First-principles data

lithium chloride (Pm-3m, cubic)
functional: PBE+D3
calculated smallest direct gap: 5.214 eV
experimental value: LiCl (Fm-3m): band gap 9.33 eV

ordered AlSe0.5S0.5, 2D sheet, with the lattice vectors of Ga2SeS
functional: DFT-PBE
calculated smallest direct gap: 2.697 eV

rubidium tellurite (C2/m, monoclinic)
functional: HSE06@PBE
calculated smallest direct gap: 4.987 eV

Ge5Si9 (R3m, rhombohedral)
functional: DFT-PBEsol
calculated smallest direct gap: 1.014 eV

barium strontium hafnium oxide Ba2SrHf3O9 (P4/mmm, tetragonal)
functional: AM05
calculated smallest direct gap: 3.819 eV

cubic boron phosphide
functional: LAK
calculated smallest direct gap: 3.763 eV
experimental value: BP (F-43m): smallest direct gap 4.25 eV (film, photo- and electroreflectance)

TlAlTi2S6 (Pmm2)
functional: PBE0
calculated smallest direct gap: 2.696 eV

Sb2Se2Te, 2D sheet, biaxial in-plane strain ε = -1.5%
functional: HSE06@PBE
calculated smallest direct gap: 1.373 eV